Computed values

Compound; Space group; System; Method; Remark; Result; experimental value
Hf2 O6 Pb1 Sr1; P4/mmm, no. 123; -; PBEsol; doubtful; electron effective mass 0.46 m_0; -
TaMo3CN; Cm; +1.5% biaxial strain in the (001) plane; LDA; -; N(E) within ~0.2 eV of EF 0.597 states/eV per atom; -
O10 Sb1 Ta3; Pm, no. 6; [100] axis strained uniaxially by -0.8%; PBEsol; -; "a-axis length 5.242 Å; cell parameter along the b axis 3.536 Å; lattice constant c 12.45 Å; mass density 5.934 g/cc; mean distance to the closest neighbouring atom 1.880 Å; shortest center-to-vertex distance in the O coordination polyhedron 1.823 Å"; -
Hg1 Pt1; P4/mmm, no. 123; -; PBE; -; average volume per atom 18.2 Å3/atom; volume = 16.88 Å³/atom (diffraction)